Calculated properties

crystal & symmetry & theory & remark & calculated band gap [eV] & experimental value \\
\hline
monoclinic BaB2C8 & Cc & hybrid DFT (HSE06) & - & 0.66 & - \\
orthorhombic Sc2O3 & Pna21 & hybrid DFT (HSE06) & - & 5.99 & Sc2O3 (Ia-3): band gap = 5.9 eV (single crystal) \\
rhombohedral GePo & R3m & r²SCAN+rVV10 & without spin-orbit coupling & 0.16 & - \\
Dy6ReO12 & P21/c & hybrid DFT (HSE06) & 4f levels left out & 2.19 & - \\
tetragonal Mo(PO4)N & P4/n & hybrid DFT (HSE06) & - & 3.53 & - \\
tetragonal CuBS2 & I-42d & hybrid DFT (HSE06) & - & 2.76 & band gap = 3.61 eV (powder, UV-Vis diffuse reflectance) \\
NaSnN & P63mc & DD-r²SCANH with spin-orbit coupling & - & 2.10 & - \\
tetragonal Cu2MgSiTe4 & I-42m & hybrid DFT (HSE06) & - & 1.57 & - \\
rhombohedral Co2CrRh3S8 & R-3m & hybrid DFT (HSE06) & - & 1.45 & - \\
orthorhombic Ag3SbS4 & Pmn21 & hybrid DFT (HSE06) & - & 1.19 & - \\
monoclinic GeSiB5 & C2 & hybrid DFT (HSE06) & - & 1.98 & - \\
cubic BiAs3O6 & P213 & hybrid DFT (HSE06) & - & 4.52 & - \\